At the r²SCAN level, LaThN2 [R-3m, #166] shows a bulk modulus of 155 GPa. According to r²SCAN, Nb3H2 [C2/m, #12] has a shear elastic modulus of 46 GPa and a Young's modulus of elasticity of 128 GPa. According to r²SCAN, KNiH3 [P63/mmc, #194] has a calculated electronic band gap of 1.04 eV. At the r²SCAN level, chalcopyrite silver aluminium selenide [I-42d, #122] shows a D_calc of 4.94 g/cm³ and a cohesive energy (E_coh) of 3.62 eV atom⁻¹. Experiment gives it a density of 5.07 g/cm³ (chalcopyrite, X-ray). At the r2SCAN+rVV10 level, CdBiP [C2, #5] shows an E_f of 0.02 eV atom⁻¹. According to r²SCAN, TiGeSi [Fdd2, #43] has a mean atomic volume of 14.9 Å³/atom. At the PBEsol+DMFT at 600 K level, NaMoO2 [R-3m] shows a magnetic-ion character at the poorer band edge in DMFT, set to 0 if gapless or if a wide band determines the gap of 85 %. At the r²SCAN level, WCr22C6 [Fm-3m, #225] shows a bulk modulus of 104 GPa. According to r²SCAN, the (110) face of TlSe-type In0.5Ga0.5Se [I4/mcm, #140] has a specific surface energy of 0.12 J m⁻². According to r²SCAN, Ba3Br4Cl2 [P1, #1] has a mean atomic volume of 32.6 Å³/atom. According to HSE06 with spin-orbit coupling, Cu2GaBS4 [I-4, #82] has a calculated electronic band gap of 3.05 eV. According to GGA-PBEsol, FeB-type thorium monosilicide has a mean atomic volume of 23.5 Å³/atom. As measured, it has a volume of 24.08 Å³/atom (diffraction). At the r2SCAN+U level, GaVO3 [P63/mmc] shows an E_f of -2.29 eV atom⁻¹. At the r²SCAN level, eitelite Na2Mg(CO3)2 shows a shear elastic modulus of 41 GPa and a Young's modulus of elasticity of 105 GPa. According to r²SCAN, CaZn2N2 [P-3m1, #164] has a Debye sound velocity of 4.52 km/s, a maximum speed of sound in any direction of 7.25 km/s, a minimum sound velocity over all directions of 3.81 km/s, an acoustic impedance Z (polycrystal) of 37.1 MRayl and a κ_min (Cahill, 300 K) of 1.27 W/(m K). According to r²SCAN, the (01-3) face of Mg6Ni [P-1, #2] (spin-unpolarized) has a specific surface energy of 0.82 J m⁻². According to AFQMC on cohesion (with the RPA's size correction), TlAl(CO3)2 [R-3] has an auxiliary-field QMC cohesive energy E_coh of 5.608 eV atom⁻¹ and a proportion of the cohesion energy arising from correlation effects of 36 %. At the HSE level, Cu2ZnSiSeS3 [Cm, #8] shows a calculated minimum direct energy gap of 2.28 eV. According to r²SCAN, BaSbO3 [Fm-3m] has a mean atomic volume of 15.3 Å³/atom. According to r²SCAN, the (100) face of Au8Cd [I4/mmm, #139] has a work function Φ of 4.68 eV. At the r²SCAN level, the (001) face of ZrNiZn4 [Cmcm, #63] (spin-unpolarized) shows a specific surface energy of 1.45 J m⁻². According to r²SCAN, ThMoTe2O9 [C2/c, #15] has a D_calc of 6.19 g/cm³, an E_compound − E_competing phases of -7 meV atom⁻¹ and a cohesive energy (E_coh) of 5.34 eV atom⁻¹. According to HSE, ordered Mg0.4Cd0.2Zn0.4Te [I-4m2, #119] has a calculated electronic band gap of 2.33 eV. According to r²SCAN, Mg3Se2S [Cc, #9] has an E_f of -1.52 eV atom⁻¹.